Computed values

- bcc Ta, at p = 2 GPa: MACE-MPA-0 (machine-learned potential) longitudinal sound velocity v_l (polycrystalline) 4.014 km/s, polycrystalline transverse sound velocity 1.492 km/s, Debye temperature Θ_D from the average sound velocity 192.0 K; vs experiment: Ta (Im-3m) at ambient pressure: longitudinal speed of sound 4.16 km/s (polycrystal), transverse speed of sound 2.03 km/s, Debye temperature 230 K (calorimetric, low temperature)
- FeZn2As2O8 (P21/c): PBE+U average volume per atom 14.1 A^3/atom
- ZrGeO4 (Pmn2_1), in the unit cell of TiGeO4: GGA-PBEsol mean nearest-neighbour distance 1.894 angstrom, avg. NN distance at the Zr site (6 neighbors) 2.016 angstrom
- PbCdS2 (P3m1), at 4 GPa: PET-OMat-S (machine-learned potential) average volume per atom 28.2 A^3/atom
- MoWN2 (molybdenum tungsten nitride) (P4/mmm), at p = 2.5 GPa: PBE+SOC computed VBM–CBM gap 0.00 eV
- YScN2 (P4/mmm): GGA-PBEsol elastic constant C44 141.6 GPa, ν (Hill average) 0.198, longitudinal sound velocity v_l (polycrystalline) 8.460 km/s, polycrystalline transverse sound velocity 5.192 km/s, Debye temperature Θ_D from the average sound velocity 728.7 K
- Al2SnWO8 (aluminum tin tungsten oxide) (Cm), under +1.12% shear between [100] and [010]: HSE06@PBE computed VBM–CBM gap 3.82 eV
- AlN (aluminum nitride) (F-43m): GGA-PBEsol bulk modulus 202 GPa; vs experiment: AlN (P63mc): bulk modulus 200 GPa (polycrystal, ultrasonic)